DFT results

| crystal | space group | case | functional | remark | result | measured |
|---|---|---|---|---|---|---|
| BaIr₂BP | I4mm | - | WC | - | electronic density of states near the Fermi level (within about 0.2 eV) 0.250 states/eV per atom | - |
| CuInGe₂O₆ | R3 | - | r2SCAN+rVV10 | - | electronic density of states near the Fermi level (within about 0.2 eV) 0.623 states/eV per atom | - |
| Ti₂Si₃ | P6₃/mmc | - | OFR2 | - | electronic density of states near the Fermi level (within about 0.2 eV) 0.454 states/eV per atom | - |
| Mo₂TiS₃Se₃ | P3m1 | using the Hf₂TiS₃Se₃ cell parameters | rVV10 | - | electronic density of states near the Fermi level (within about 0.2 eV) 0.574 states/eV per atom | - |
| Ag₅Sn | R32 | using the Pd₅Sn cell parameters | DFT (r2SCAN) | - | electronic density of states near the Fermi level (within about 0.2 eV) 0.234 states/eV per atom; unscreened plasma energy averaged over polarisation directions 6.481 eV; ħω_p,ab 6.542 eV; Drude plasma frequency for light polarized along c 6.359 eV; ⟨ρλ⟩ (orientational average) 12.77 10⁻¹⁶ Ω m²; in-plane ρ0 × λ (⊥ c) 12.01 10⁻¹⁶ Ω m² | - |
| TiPtAl₂ | P4/mmm | using the TiNiAl₂ cell parameters | hybrid DFT (HSE06) | - | electronic density of states near the Fermi level (within about 0.2 eV) 0.259 states/eV per atom; average Fermi velocity 5.433 10⁵ m/s | - |
| BaCu₂Si | Pmmn | using the BaNi₂Si cell parameters | DFT (PBEsol) | - | electronic density of states near the Fermi level (within about 0.2 eV) 0.456 states/eV per atom | - |
| Mn₃Pt | Pm3̄m | +3% biaxial strain parallel to (110), zero out-of-plane strain | hybrid DFT (HSE06) | - | electronic density of states near the Fermi level (within about 0.2 eV) 0.351 states/eV per atom; spin polarisation in the vicinity of the Fermi level -32.10 %; maximum local spin moment 3.903 μB | Mn3Pt (Pm-3m): ordered moment 3 μB (for Mn, give or take 0.3, at 77 K, by neutron diffraction, on a powder) |
| CoIn₂Cu | P4/mmm | - | DFT (PBEsol) | not the ground state | electronic density of states near the Fermi level (within about 0.2 eV) 0.397 states/eV per atom; average Fermi velocity 5.704 10⁵ m/s; spin polarisation in the vicinity of the Fermi level -16.21 %; G_VRH 40.70 GPa; aggregate Young's modulus Y (VRH) 109.9 GPa; single-crystal elastic constant C11 156.9 GPa | - |
| WMoIrNi | Pmmm | - | r2SCAN+rVV10 | - | electronic density of states near the Fermi level (within about 0.2 eV) 0.613 states/eV per atom; average Fermi velocity 4.418 10⁵ m/s | - |
| TiMo3 | Immm | - | mBEEF | - | electronic density of states near the Fermi level (within about 0.2 eV) 0.619 states/eV per atom; average Fermi velocity 5.166 10⁵ m/s | - |
| LaMo₂Sn₂C | P4/mmm | - | HSE12s | - | electronic density of states near the Fermi level (within about 0.2 eV) 0.386 states/eV per atom; G_VRH 91.97 GPa; aggregate Young's modulus Y (VRH) 229.3 GPa; single-crystal elastic constant C11 323.0 GPa; single-crystal elastic constant C12 78.67 GPa; single-crystal elastic constant C13 85.76 GPa | - |
| Ir₇In | Fm3̄m | - | LDA (VWN) | doubtful | electronic density of states near the Fermi level (within about 0.2 eV) 0.793 states/eV per atom | - |
| CoPt₈ | I4/mmm | - | DFT (r2SCAN) | doubtful: two programs disagree under PBEsol | electronic density of states near the Fermi level (within about 0.2 eV) 1.036 states/eV per atom | - |
| NbPd₄ | I4/m | (001) biaxial strain, ε = -1% | hybrid DFT (HSE06) | - | electronic density of states near the Fermi level (within about 0.2 eV) 0.533 states/eV per atom; energy relative to the unstrained structure 1.659 meV per atom; average of the two in-plane principal stresses (tension taken as positive) -1.799 GPa | - |
| FeSi | Pm3̄m | (110) biaxial strain, ε = -2% | DFT-LDA | doubtful: the average over energy may be far from the value at the Fermi level itself, and can even change the other way | electronic density of states near the Fermi level (within about 0.2 eV) 0.343 states/eV per atom | - |
| Rb₂PdF₅ | P4/mmm | (100) biaxial strain, ε = -1.2% | hybrid DFT (HSE06) | - | electronic density of states near the Fermi level (within about 0.2 eV) 0.053 states/eV per atom; energy relative to the unstrained structure 1.451 meV per atom; average of the two in-plane principal stresses (tension taken as positive) -0.989 GPa | - |
| WNi₂ | Immm | (001) biaxial strain, ε = +2% | hybrid DFT (HSE06) | - | electronic density of states near the Fermi level (within about 0.2 eV) 0.418 states/eV per atom; average Fermi velocity 6.124 10⁵ m/s; energy relative to the unstrained structure 15.63 meV per atom; average of the two in-plane principal stresses (tension taken as positive) 10.20 GPa | - |
| Hf₂Ta₂CN₃ | Pmmm | - | DFT (PBEsol) | - | electronic density of states near the Fermi level (within about 0.2 eV) 0.320 states/eV per atom; G_VRH 178.4 GPa; aggregate Young's modulus Y (VRH) 447.8 GPa; Poisson's ratio νH in the Hill approximation 0.255; vL (polycrystal) 6.123 km s⁻¹; transverse elastic wave velocity in the polycrystal 3.510 km s⁻¹ | - |
| TaNbAsBi | Pc | - | DFT (PBEsol) | - | electronic density of states near the Fermi level (within about 0.2 eV) 0.232 states/eV per atom | - |
| Ti₂PdAu₃ | P4mm | using the Zr₂PdAu₃ cell parameters | OFR2 | - | electronic density of states near the Fermi level (within about 0.2 eV) 0.613 states/eV per atom | - |
| Ni6GeAs | P4/mmm | - | rev-vdW-DF2 | - | electronic density of states near the Fermi level (within about 0.2 eV) 0.638 states/eV per atom | - |
| SnGe3C2 | P3m1 | -0.8% biaxial strain in the (0001) plane | DFT (r2SCAN) | - | electronic density of states near the Fermi level (within about 0.2 eV) 0.124 states/eV per atom; energy relative to the unstrained structure 1.610 meV per atom; average of the two in-plane principal stresses (tension taken as positive) -1.899 GPa | - |
| MgCd₂Sn | P4/mmm | - | LAK | - | electronic density of states near the Fermi level (within about 0.2 eV) 0.396 states/eV per atom | - |
| C15 TiCo₂ | Fd3̄m | [001]–[110] shear strain: +3.6% | DFT (PBEsol) | - | electronic density of states near the Fermi level (within about 0.2 eV) 1.387 states/eV per atom; energy relative to the unstrained structure 6.746 meV per atom; stress in shear 5.089 GPa | - |
| BaSn2 | Imma | - | DFT-LDA | - | electronic density of states near the Fermi level (within about 0.2 eV) 0.468 states/eV per atom | - |
| MnAgZnIn | P4mm | ε = -2.25% along [110], all other strain components zero | DFT (PBEsol) | doubtful: it relaxed to a cell whose proportions differ from the given one's by over 8% | electronic density of states near the Fermi level (within about 0.2 eV) 0.529 states/eV per atom; average Fermi velocity 3.905 10⁵ m/s; spin polarisation in the vicinity of the Fermi level -8.88 %; maximum local spin moment 2.788 μB; energy relative to the unstrained structure 3.527 meV per atom; σ_uniaxial (tensile > 0) -3.037 GPa | - |
| YSi₂ | P6/mmm | ε_[0001] = +0.8%, uniaxial | TPSS | - | electronic density of states near the Fermi level (within about 0.2 eV) 0.569 states/eV per atom; average Fermi velocity 7.167 10⁵ m/s | - |
| PtZn3 | P4/mmm | - | SCAN+rVV10 | - | electronic density of states near the Fermi level (within about 0.2 eV) 0.254 states/eV per atom; average Fermi velocity 9.795 10⁵ m/s | - |
| Zr₂GeC | R3m | using the Ti₂GeC cell parameters | DFT-LDA | - | electronic density of states near the Fermi level (within about 0.2 eV) 0.364 states/eV per atom; average Fermi velocity 5.261 10⁵ m/s | - |
| Zn₃Ag | P6̄m2 | - | TM | doubtful | electronic density of states near the Fermi level (within about 0.2 eV) 0.214 states/eV per atom; average Fermi velocity 11.24 10⁵ m/s | - |
| Hg₂GaAl | C2/m | - | rMS-RPBEl | - | electronic density of states near the Fermi level (within about 0.2 eV) 0.376 states/eV per atom | - |